First-principles data

crystal  space group  case  functional  remark  volume [Å³ per atom]  experiment
FeCoK2F7  Imma  -  PBE+U  -  15.1  -
ZrNb3C4  R-3m  -1.5% biaxial strain in the (0001) plane  PBE  -  11.4  -
PbNi2O3  Cmmm  at 2 GPa  r²SCAN  -  13.2  -
Al4RhRu3  Im-3m  -  PBE  -  13.5  -
BaSnZr2O6  Amm2  -  MACE-MPA-0 (machine-learned potential)  -  15.3  -
Cd4HgS2Te3  Cm  +1% biaxial strain in the (100) plane  PBE  -  32.3  -
wurtzite gallium mononitride  -  -  PBE  -  12.1  volume = 11.52 Å³/atom (diffraction)
Zn6Hg2S7Se  P3m1  under biaxial strain of -1% in the (11-20) plane  PBE  -  21.9  -
Ruddlesden-Popper Ba2SnO4  I4/mmm  +3% biaxial strain in the (110) plane  PBEsol  -  16.9  unstrained Ba2SnO4 (I4/mmm): volume = 16.17 Å³/atom (diffraction)
Sr2MgTeO6  C2/m  -  PBEsol  -  12.4  -
Pb3In  Fm-3m  -  PBE  -  31.1  -
SnHfS2Se2  P3m1  [11-20] axis strained uniaxially by -1.5%  rVV10  -  24.9  -
SnHfO4  P2_12_12  -  PBEsol  doubtful: the cells may differ in a second way, such as a distortion that only some of them made, so their differences needn't come from the stated change  12.0  -
NaCr2S4  P2/m  -  MACE-MPA-0 (machine-learned potential)  -  20.1  -
3R-MoSSe  R3m  -2% biaxial strain in the (0001) plane  GFN1-xTB (tight binding)  doubtful: it relaxed to a cell whose proportions differ from the given one's by over 8%  18.2  -
ordered Ge0.125Si0.875  Pmm2  at p = 1 GPa  GFN1-xTB (tight binding)  -  22.0  -
GaIn3AsSb3  Amm2  -  PBEsol  -  31.5  -
InAgAu2  Pmm2  -  PET-OMat-S (machine-learned potential)  -  19.1  -
CsCl-type ruthenium monoaluminide  -  [001] axis strained uniaxially by -2.4%  PBE  -  13.4  unstrained RuAl (Pm-3m): volume = 13.39 Å³/atom (diffraction)
Au2Ag  P63/mmc  -  PBEsol  -  17.1  -
NdLaO3  P3m1  under biaxial strain of -0.8% in the (0001) plane  LDA  -  14.8  -
monoclinic hafnium(IV) oxide  -  under biaxial strain of -0.5% in the (010) plane  PET-OMAD-S (machine-learned potential)  -  11.3  unstrained HfO2 (P21/c): volume = 11.53 Å³/atom (diffraction)
mercury thioindate (HgIn2S4)  I-4  at p = 2 GPa  PBE  -  25.4  HgIn2S4 (Fd-3m) at ambient pressure: volume = 22.57 Å³/atom (diffraction)
Bi3Sn3Th2  R-3m  [0001] axis strained uniaxially by +3%  r²SCAN  -  28.9  -
indium(II) selenide (InSe)  P6_3/mmc  -  PBE+rVV10L  -  25.6  -
elemental iron (Fe)  Fm-3m  -  PBEsol  doubtful  10.0  volume = 11.58 Å³/atom (diffraction)
ordered AlSe0.5S0.5  P-6m2  -  rev-vdW-DF2  -  23.6  -
aluminum orthoniobate (AlNbO4)  P-4m2  -  PBE  -  10.1  -
ZrSnO3  P4mm  -  PBEsol  -  14.2  -
PbZrSi2O8  Pmmm  -  PET-MAD-S 1.6 (machine-learned potential)  -  10.8  -
SrHgPBr  Pmm2  +1% uniaxial strain along [010]  revPBE+D3(BJ)  -  28.7  -
Sr2AlNbO6  P4/mmm  -  SevenNet-l3i5 (machine-learned potential)  -  12.5  -